First-principles data

Calculations on the (012) surface of Fe4Ni3 (P-1) with r2SCAN yield a surface energy per unit area of 2.45 J/m2. With r2SCAN, we obtain for tetragonal CoPt₄ (I4/mmm, no. 139) a calculated density of 19.18 g/cm^3, an E_compound − E_competing phases of 31 meV atom⁻¹, a crystal binding energy relative to isolated atoms of 5.57 eV atom⁻¹ and a density of states at the Fermi energy of 1.04 per eV per atom. Calculations on rhombohedral C₂Hf₃Zr (R3̄m, no. 166) with r²SCAN+rVV10 yield a G-modulus of 70 GPa and a Young's modulus E of 181 GPa. Calculations on rhombohedral Al₃₁O₄₈Ta (R3, no. 146) with r2SCAN yield a formation enthalpy of -3.24 eV atom⁻¹. With r2SCAN, we obtain for a Ni interstitial (Niᵢ) in monoclinic C₄HfTi₅ (C2/m, no. 12) a binding energy for single-Ni insertion of -1.35 eV, a partial atomic volume of a single added Ni atom of 9.0 Å^3 and a total magnetic moment of the cell with one extra Ni atom relative to the pristine cell of 0.00 Bohr magnetons. With r2SCAN, we obtain for the hexagonal AlNV₂ (0001) surface (P6₃/mmc, no. 194) (remark: on the V side of (0001), next to V) an Ea(H₂O* dissociation, r2SCAN) of 0.36 eV, a r²SCAN transition state energy for dissociative chemisorption of H₂O of -0.382 eV and an E_ads(dissociated H₂O, adjacent fragments, r2SCAN) of -3.25 eV. Calculations on tetragonal Ag₁₆Al₇B₈GaO₃₂ (I4̄, no. 82) with HSE06 yield a magnetic moment per atom of 0.00 μB/atom. Calculations on X2 phase O₅SiY₂ with r2SCAN yield a calculated VBM–CBM gap of 5.46 eV. In experiments on O5SiY2 (C2/c), the optical gap is 6.69 eV (8 K).